First-principles data

formula, symmetry, system, functional, remark, result, expt.
Ba2CdS3, Pnma, -, DFT-HSE06, -, density 4.688 g/cm³; mean distance to the nearest neighbour 2.742 Å; lattice constant a 12.18 Å; lattice constant b 4.342 Å; lattice constant c 12.94 Å; mean distance from the Cd site to its 4 nearest neighbours 2.538 Å, "a = 8.915, b = 4.336, c = 17.244 Å (diffraction, on the paper's own axes)"
PtB2SiO6, #148, -, DFT-PBEsol, -, density of states within about 0.2 eV of the Fermi level 0.950 states/eV per atom, -
magnesium boron nitride, #123, -, DFT-r2SCAN, -, shear modulus (Hill average) 59.29 GPa; Young's modulus (Hill average) 153.8 GPa; elastic constant C11 299.9 GPa; elastic constant C12 17.80 GPa; elastic constant C13 53.31 GPa, -
Y3Ir, Cmcm, -, MACE-MPA-0 (machine-learned potential), -, lowest optical phonon at the zone centre (negative if imaginary) 15.67 cm⁻¹, -
CaLaAlS4, #11, -, M11, -, calculated band gap 7.29 eV, -
SnS2, R-3m, -, rev-vdW-DF2, -, calculated smallest direct gap 1.473 eV, SnS2 (P-3m1): smallest direct gap 2.88 eV (optical measurement)
Ni3PdInBi, #187, -, DFT-r2SCAN, -, calculated band gap 0.00 eV, -
Ca2Ga2O5, #46, +2% isotropic strain within the (001) plane, DFT-PBEsol, doubtful, hole mass (harmonic mean over directions) 1.040 m_e, -